Computed values

NiMo2 intermetallic in I4/mmm, tetragonal / PBEsol / density 9.988 g/cm³ / mean distance to the nearest neighbour 2.631 Å / lattice constant a 3.178 Å / lattice constant c 8.252 Å / mean distance from the Ni site to its 8 nearest neighbours 2.638 Å
Zn4SO7 in F-43m / LDA / density 5.011 g/cm³ / mean distance to the nearest neighbour 1.757 Å / lattice constant a 8.131 Å / mean distance from the S site to its 6 nearest neighbours 1.712 Å
Ti2CS in P63/mmc, hexagonal / PBEsol / density 4.788 g/cm³ / mean distance to the nearest neighbour 2.226 Å / lattice constant a 3.169 Å / lattice constant c 11.15 Å / mean distance from the Ti site to its 3 nearest neighbours 2.141 Å; vs expt.: density = 4.62 g/cm³ (theoretical density from lattice parameters), a = 3.205, c = 11.19 Å (300 K, powder XRD)
aluminum gallium nitride (AlGa2N3) in I-4m2, tetragonal / PBEsol / density 5.215 g/cm³ / mean distance to the nearest neighbour 1.921 Å / lattice constant a 3.155 Å / lattice constant c 13.34 Å / mean distance from the N site to its 4 nearest neighbours 1.930 Å
α-thallium metal, external pressure of 4.5 GPa / PBE / density 12.31 g/cm³ / change in volume -11.38 %; vs expt.: Tl (hcp, P63/mmc) at ambient pressure: density = 11.85 g/cm³ (298 K)
NbAl intermetallic in Cmmm, orthorhombic / r²SCAN / density 5.978 g/cm³ / mean distance to the nearest neighbour 2.818 Å / lattice constant a 3.733 Å / lattice constant b 4.224 Å / lattice constant c 4.224 Å / mean distance from the Nb site to its 14 nearest neighbours 2.997 Å
strontium aluminum tin oxide (SrAl2SnO6) in P4/mmm, tetragonal / PBEsol / density 5.753 g/cm³ / mean distance to the nearest neighbour 1.995 Å / lattice constant a 3.741 Å / lattice constant c 7.349 Å / mean distance from the Sn site to its 12 nearest neighbours 2.548 Å
gold iron telluride (AuFeTe2) in P-6m2, hexagonal, external pressure of 2 GPa / LDA / density 8.302 g/cm³ / mean distance to the nearest neighbour 2.548 Å / mean distance from the Fe site to its first shell of neighbours 2.536 Å
CoTe in Cmcm / PBEsol / density 9.269 g/cm³ / mean distance to the nearest neighbour 2.576 Å / lattice constant a 3.850 Å / lattice constant b 6.672 Å / lattice constant c 5.204 Å / mean distance from the Co site to its 8 nearest neighbours 2.583 Å; vs expt.: CoTe (B8, P63/mmc): density = 8.77 g/cm³
B3AlP3As in P3m1 / PBEsol / density 3.359 g/cm³ / mean distance to the nearest neighbour 2.031 Å / lattice constant a 3.363 Å / lattice constant c 11.47 Å / mean distance from the B site to its 4 nearest neighbours 2.039 Å
niobium sulfide (Nb2S5) in C2/m, monoclinic / PBEsol / density 3.372 g/cm³ / mean distance to the nearest neighbour 2.281 Å / lattice constant a 14.35 Å / lattice constant b 4.793 Å / lattice constant c 4.958 Å / β of the conventional cell 91.05 °
LiMg2 intermetallic in P-6m2, hexagonal / PBEsol / density 1.436 g/cm³ / mean distance to the nearest neighbour 3.068 Å / lattice constant a 3.132 Å / lattice constant c 15.12 Å / shortest distance from Mg to another atom 3.049 Å
alpha-PbO2-type stannic oxide / PBE / density 6.764 g/cm³ / mean distance to the nearest neighbour 2.064 Å / lattice constant a 4.789 Å / lattice constant b 5.825 Å / lattice constant c 5.305 Å / shortest distance from Sn to another atom 2.064 Å; vs expt.: a = 4.714, b = 5.727, c = 5.214 Å (powder, X-ray diffraction, on the paper's own axes); SnO2 (cassiterite, P42/mnm): density = 6.95 g/cm³ (single crystal)
Zr2Ni2GeSi in Pmn21, orthorhombic / LDA / density 7.586 g/cm³ / mean distance to the nearest neighbour 2.462 Å / lattice constant a 3.789 Å / lattice constant b 6.429 Å / lattice constant c 7.199 Å / mean distance from the Zr site to its first shell of neighbours 2.905 Å
Ga2AlP3 in I-4m2 / PBEsol / density 3.548 g/cm³ / mean distance to the nearest neighbour 2.359 Å / lattice constant a 3.857 Å / lattice constant c 16.32 Å / mean distance from the P site to its 4 nearest neighbours 2.360 Å
GaAlO3 in R-3, R-3 order with 62% unlike pairs / PBEsol / density 5.248 g/cm³ / mean distance to the nearest neighbour 1.898 Å / lattice constant a 4.892 Å / lattice constant c 26.51 Å
simple cubic germanium / PBEsol / density 6.339 g/cm³ / mean distance to the nearest neighbour 2.670 Å / lattice constant a 2.670 Å / mean distance from the Ge site to its 6 nearest neighbours 2.670 Å; vs expt.: Ge (cubic, Fd-3m): density = 5.323 g/cm³ (298 K)
ruthenium silicide (RuSi2) in Fm-3m, cubic / PBEsol / density 5.823 g/cm³ / mean distance to the nearest neighbour 2.442 Å / lattice constant a 5.639 Å / mean distance from the Ru site to its 8 nearest neighbours 2.442 Å
VZr intermetallic in Pm-3m, cubic, [001] axis strained uniaxially by -1.2% / PBEsol / density 6.485 g/cm³ / mean distance to the nearest neighbour 2.870 Å / shortest distance from V to its first shell of neighbours 2.870 Å / longest distance from V to its first shell of neighbours 2.870 Å / mean transverse strain 0.450 %
zinc-blende SiGe in F-43m, +0.75% biaxial strain in the (001) plane / PBE / density 3.748 g/cm³ / mean distance to the nearest neighbour 2.438 Å / shortest distance from Si to its first shell of neighbours 2.438 Å / longest distance from Si to its first shell of neighbours 2.438 Å / strain normal to the (001) plane -0.539 %
TiGeC2 in P63mc, hexagonal / PBEsol / density 4.832 g/cm³ / mean distance to the nearest neighbour 1.992 Å / lattice constant a 3.301 Å / lattice constant c 10.53 Å / mean distance from the Ge site to its 4 nearest neighbours 1.994 Å
magnesium dioxide in I41/amd, tetragonal / PBE / density 2.442 g/cm³ / mean distance to the nearest neighbour 1.997 Å / lattice constant a 3.955 Å / lattice constant c 9.790 Å / shortest distance from Mg to another atom 1.997 Å; vs expt.: MgO2 (Pa-3): density = 3.3 g/cm³
lithium iridium phosphide (LiIr6P4) in P-6m2, hexagonal / PBE / density 13.63 g/cm³ / mean distance to the nearest neighbour 2.401 Å / lattice constant a 7.017 Å / lattice constant c 3.667 Å / mean distance from the Ir site to its first shell of neighbours 2.602 Å
aluminium arsenide, biaxially strained by +2.25% in the (001) plane / PBEsol / density 3.615 g/cm³ / mean distance to the nearest neighbour 2.478 Å / shortest distance from Al to its first shell of neighbours 2.478 Å / longest distance from Al to its first shell of neighbours 2.478 Å / strain normal to the (001) plane -2.345 %; vs expt.: unstrained AlAs (F-43m): density = 3.79 g/cm³ (298 K)